DFT results

a study of an altermagnet's splitting in HSE06 (with r2SCAN+U's k-mesh correction) gives orthorhombic MnSnCl4 in Fdd2, #43 a mean altermagnetic splitting in HSE06 of 0.031 eV.

r2SCAN predicts that triclinic Li17Cr7O24 in P1, #1 has a density of 3.61 g/cm³ and a cohesive energy of 4.69 eV/atom.

r2SCAN gives triclinic NaCuMn2F8 in P-1, #2 a volume of 12.3 Å³/atom.

r2SCAN+rVV10 predicts that orthorhombic FrCsPdBr4 in Aea2, #41 has a density of 5.09 g/cm³ and an energy above competing phases of -1 meV/atom.

LDA gives KNb3O8 in Cmcm (compare: mixture) a volume in LDA of 14.37 Å³ per atom and a formation energy in LDA of -2.911 eV per atom. Measurements on it find a volume of 14.91 Å³/atom (diffraction).

r2SCAN gives YB12 in Fm-3m a formation energy of -0.27 eV/atom.

r2SCAN+rVV10 gives Li2ZrN2 in P-3m1 a density of 4.40 g/cm³, an energy above competing phases of -116 meV/atom and a cohesive energy of 5.12 eV/atom.

r2SCAN+rVV10 gives tetragonal Hg2GeTe4 in I-42m, #121 a shear modulus of 12 GPa and a Young's modulus of 32 GPa.

r2SCAN+rVV10 predicts that NaGdBr3Cl in P-1 has a formation energy of -2.12 eV/atom.

r2SCAN gives rhombohedral ZrH3 in R-3c, #167 a volume of 7.5 Å³/atom.

r2SCAN predicts that monoclinic Li2AgF6 in C2/m, #12 has a largest atomic moment of 0.40 μB, a magnetisation of 0.00 T and a lead of parallel spins over the best other order of -10 meV per magnetic atom.

PBE predicts that orthorhombic Ba2Hf3O8 in Cmmm, #65 has a net magnetic moment of 0.00 μB/atom.